Simulation summary

According to r2SCAN+rVV10, antimony trichloride difluoride (SbCl3F2) (I4, tetragonal) has a mean Bader charge (Sb) of 2.79 e, a mean Bader charge (Cl) of -0.45 e and a mean Bader charge (F) of -0.71 e.

At the r2SCAN shifted to the HSE06 gap+SOC level, KBiP2Se6 (P21, monoclinic) shows a computed onset above band gap of 0.10 eV, an onset of direct absorption at 10 per μm of 2.20 eV, a direct absorption at 589 nm of 6.1 per μm and an efficiency of an ideal solar cell 0.5 μm thick by direct absorption of 21.7 %.

At the r2SCAN level, Zr2PdZn3 (Fmmm, orthorhombic) shows a mean Bader basin volume (Zr) of 15.2 Å³, a mean Bader basin volume (Pd) of 20.8 Å³ and a mean Bader basin volume (Zn) of 16.3 Å³.

At the r2SCAN+U level, ZnMn2CrO6 (P1) shows a log moment slope with log volume of 0.34 and a hydrostatic bulk modulus of 195 GPa.

According to HSE06, NaAs (P212121, orthorhombic) has a computed band gap of 1.14 eV.

According to HSE06, Bi2SeSI2 (Pm) has a computed least direct gap of 2.24 eV, a computed band gap with spin-orbit coupling of 1.12 eV and a computed least direct gap with spin-orbit coupling of 1.29 eV.

At the r2SCAN+U level, Ba3Cu2RuO9 (C2/m, monoclinic) shows an energy of formation of -1.79 eV/atom.

According to r2SCAN+rVV10, C7H6BrNO (P212121, orthorhombic) has a quadrupole coupling size (N) of 4.92 MHz, a highest NQR line (N) of 4.62 MHz, a field gradient Vzz (Br) of 71.7 ×10²¹ V/m², a field gradient's asymmetry (Br) of 0.08, a quadrupole coupling size (Br) of 535 MHz and a highest NQR line (Br) of 268 MHz.

At the r2SCAN+rVV10 level, BaHgSn2Br8 (P-1) shows a volume of 35.9 Å³/atom.

According to r2SCAN, erbium trialuminide (ErAl3) (Pm-3m, cubic) has an interband ε2 (3 eV) of 22 and an interband ε2 (5 eV) of 8.0.

At the r2SCAN+rVV10 level, CuTaF6 (C2/m, monoclinic) shows a mean Bader basin volume (Cu) of 14.0 Å³, a mean Bader basin volume (Ta) of 8.7 Å³ and a mean Bader basin volume (F) of 14.1 Å³.

Experiment gives In2Se3 (alpha, 3R rhombohedral, R3m) a band gap of 1.42 eV (single crystal, UV-vis absorption). Experiment gives In2Se3 (phase not stated) a smallest direct gap of 1.42 eV (direct). At the HSE06 level, diindium triselenide (In2Se3) (Cc, monoclinic) shows a computed least direct gap of 1.48 eV and a computed band gap with spin-orbit coupling of 1.44 eV.

According to r2SCAN, LiSrTa2O6(OH) (Ama2) has a nearest neighbours (O–H) of 0.97 Å, a nearest neighbours (Ta–O) of 1.80 Å, a nearest neighbours (Li–O) of 1.99 Å and a nearest neighbours (Sr–O) of 2.56 Å.

At the HSE06 level, Rb3Cd2SnF9 (P-3m1, trigonal) shows a computed least direct gap of 4.26 eV, a computed band gap with spin-orbit coupling of 3.33 eV and a computed least direct gap with spin-orbit coupling of 4.25 eV.

At the r2SCAN level, Y3Co2Si7 (Cmmm, orthorhombic) shows a wavelength (dip in reflectance) of 740 nm and a reflectance (dip in reflectance) of 49 %.

At the r2SCAN+rVV10 level, TlYCl4 (C2/c, monoclinic) shows a computed least direct gap with spin-orbit coupling of 4.25 eV.